With RPA, on RPBE's structures, we obtain for a (0001)-oriented NiCo3 surface (P63/mmc) (sites: 1) a ΔE_H* (RPA) of -0.40 eV, a RPA adsorption energy of CO of -0.92 eV and a ΔE_H* − ΔE_CO* at the RPA level of 0.51 eV.

Calculations on the (104) surface of PrRh2Ge2 (I4/mmm) with DFT-r2SCAN yield an E_surf of 1.3 J/m².

Calculations on a (101)-oriented Na2TeO4 surface (Pbcn) with DFT-r2SCAN yield an E_surf of 0.7 J/m².

Calculations on C6N16 (P63/m) with DFT-r2SCAN yield a volume of 13 Å3/atom. In the lab, it shows a volume of 12.27 Å³/atom (190 K, diffraction).

With DFT (LDA), we obtain for a (110)-oriented MoTa5 surface (P4/mmm) a WF of 4.9 eV.

Calculations on Zn2Pd2Sr (I4/mmm) with r2SCAN+rVV10 yield a bulk modulus B0 of 83 GPa.

Calculations on PtLa2O4 (Cmce) with DFT-r2SCAN yield a bulk modulus B0 of 142 GPa.

Calculations on the (110) surface of zinc-blende CdTe (F-43m) with DFT-r2SCAN (remark: on (110), C next to Cd, H to Te) yield an E_ads(dissociated CH4, adjacent fragments, r2SCAN) of 1.89 eV.

Calculations on Mo18Zr18ON17 (P4mm) (no spin) with DFT-r2SCAN yield a volume of 13 Å3/atom.

Calculations on Ag2GeS3 (Cc) with DFT-HSE06 yield a calculated VBM–CBM gap of 2.1 eV. As measured, Ag2GeS3 (Cmc21) has an optical gap of 2.04 eV (extrapolated as for an indirect gap, at an unstated temperature, by diffuse reflectance, on a polycrystalline sample).

Calculations on Ca3(BO3)2 (R-3c) with DFT-r2SCAN yield a heat of formation of -3.1 eV/atom. When it is measured, the formation enthalpy is -3429.1 kJ/mol (298 K).

With DFT-r2SCAN, we obtain for OsLa3O7 (Cmcm) a heat of formation of -3.0 eV/atom.

With rev-vdW-DF2, we obtain for Sn3TiO8 (Immm) a volumetric mass density of 6.18 g/cm3 and an energy relative to the most stable decomposition products of 27 meV per atom.

Calculations on Pt3CaO6 (Cmmm) with DFT-r2SCAN yield a volumetric mass density of 10.08 g/cm3, an energy relative to the most stable decomposition products of -38 meV per atom and a cohesive energy Ec of 4.84 eV/atom.

Calculations on a (010)-oriented Cu2PdTi surface (Pmmn) with DFT-r2SCAN yield an E_surf of 1.8 J/m².

With rev-vdW-DF2, we obtain for BiOS (I4/mmm) a heat of formation of -0.9 eV/atom.

With r2SCAN+U, we obtain for a magnesium interstitial defect in Fe6Ba2O11 (Pnnm) a change in total cell magnetisation on addition of one magnesium atom of 0.00 Bohr magnetons.

Calculations on AgY3N (Pm-3m) with DFT-r2SCAN yield a maximum local magnetic moment of 0.12 Bohr magnetons, a saturation magnetization of 0.13 T, a magnitude of the spin polarisation P at the Fermi energy of 34 % and an E(lowest non-FM order) − E(FM) of 11.7 meV per magnetic atom.

With DFT-HSE06, we obtain for SnBeAg2S4 (I-4) a Nv*K* for holes (HSE06) of 2.1, a mh* in the lightest direction (HSE06) of 1.10 m₀, a largest eigenvalue of the HSE06 hole effective mass tensor of 1.27 m₀, a minimum vertical separation between the two highest valence bands near the VBM (HSE06) of 0.17 eV, an assured hole Fermi surface complexity factor (HSE06) of 1.7 and an assured HSE06 hole DOS effective mass of 1.54 m₀.

With r2SCAN+U, we obtain for Zn4V2O9 (P21) (element: O, face: (1 0 1)) an energy to create one oxygen vacancy on a crystal facet of 1.95 eV.

Calculations on GaFe (P6/mmm) with DFT-r2SCAN yield a G-modulus of 72 GPa and a modulus of elasticity of 179 GPa.

With DFT-r2SCAN, we obtain for a (105)-oriented La2GeS surface (I41/amd) a WF of 3.0 eV.

With DFT-HSE06, we obtain for Ga3Cu3Te4Se2 (C2) a calculated VBM–CBM gap of 1.3 eV.

Calculations on V6C5 (P3112) with DFT-PBEsol yield a bulk modulus B0 of 258 GPa.

With DFT-HSE06, we obtain for B6P (R-3m) a calculated VBM–CBM gap of 3.3 eV. In the lab, B6P (R-3m) shows a band gap of 3.35 eV.

Calculations on a (211)-oriented GaBa3O surface (Pm-3m) with DFT-r2SCAN yield a WF of 2.2 eV.

With DFT-r2SCAN, we obtain for Nb2Mg4O9 (P-3c1) an elongation of the Wulff shape of 1, a Wulff shape flatness of 1.09, a percentage of total facet area from the dominant form in the equilibrium morphology of 36 %, an average surface energy γ_avg of the Wulff particle of 1.30 J/m², an E_form (5 nm NP) of -2.908 eV/atom and a sphericity of the equilibrium crystal shape of 0.94.

Calculations on ordered Hg0.2Zn0.8Te0.2Se0.8 (Imm2) with DFT-r2SCAN yield a G-modulus of 25 GPa and a modulus of elasticity of 65 GPa.

With G₀W₀@r2SCAN (with r2SCAN's spin-orbit coupling added), we obtain for Zn4SeS3 (R3m) a calculated direct bandgap Eg,dir (G0W0 with SOC) of 2.99 eV and a calculated G0W0+SOC direct–fundamental gap difference of 0.00 eV.

With DFT-r2SCAN, we obtain for Hf5Ge2Sb2 (Cmce) a volumetric mass density of 11.46 g/cm3, an energy relative to the most stable decomposition products of 11 meV per atom, a cohesive energy Ec of 5.65 eV/atom and a N(EF) of 0.37 per eV per atom.

With RPBE, we obtain for the (20-1) surface of Rh3Te4 (C2/m) an E_surf of 0.1 J/m².

With DFT-r2SCAN, we obtain for CdNi (P4/mmm) a heat of formation of 0.1 eV/atom.